Simulation summary

Sr2PbMgNb2O9 (space group P-3m1) (under 20 GPa pressure) was studied in HSE06@PBE, where its theoretical bandgap energy equals 4.57 eV.

MgSn5O6 (space group Cm) (under 20 GPa pressure) was studied in MACE-MPA-0+D3(BJ) (machine-learned potential), where its mean atomic volume equals 13.4 Å³ per atom.

cubic BaZrO3 (space group Pm-3m) was studied in PET-OMat-S (machine-learned potential), where its mean atomic volume equals 15.2 Å³ per atom. When BaZrO3 (Pm-3m) is measured, the volume is 14.73 Å³/atom (diffraction).

Within AM05, KAuS (space group Cmcm) is found to have a theoretical direct band gap of 2.251 eV.

Within GGA-PBE, Hg2BiCl (space group R3m) is found to have a DOS near EF (about ±0.2 eV) of 0.202 states/eV per atom.

Within GGA-PBEsol, CdIn (space group Pmmn) (-1.5% biaxial strain in the (001) plane) is found to have a unit-cell edge length a of 3.173 Å, a unit-cell parameter b of 4.338 Å, a c of 6.629 Å, a mass per unit volume of 8.270 g/cc, a mean NN distance of 3.124 Å and a shortest In nearest-neighbour distance of 3.168 Å.

TaNbS8 (space group P422) was studied in GGA-PBE, where its lowest optical phonon frequency at Γ (imaginary shown as negative) equals 140.5 cm^-1.

hexagonal La2O3 (biaxially strained by +1.5% in the (0001) plane) was studied in PBE+D3(BJ), where its mean atomic volume equals 16.6 Å³ per atom. Experimentally, unstrained La2O3 (Ia-3) has a volume of 18.62 Å³/atom (diffraction).

PdAu4Cu3Sn4 (space group C2/m) (-3.6% uniaxial strain along [001]) was studied in LDA, where its DOS near EF (about ±0.4 eV) equals 0.321 states/eV per atom and its uniaxial stress (tension positive) equals -5.002 GPa.

Within r²SCAN, BaMn2Bi2 (space group I4/mmm) is found to have a net spin moment of 0.00 μB per atom.

Within GGA-PBE, YNi2Ga (space group Pnma) is found to have a unit-cell edge length a of 7.164 Å, a unit-cell parameter b of 6.534 Å and a c of 5.526 Å.

Within GGA-PBEsol, GeSi9 (space group I-4m2) (under uniaxial strain of -1.6% in the [100] direction) is found to have an E_strain of 2.629 meV per atom and a uniaxial stress (tension positive) of -2.588 GPa.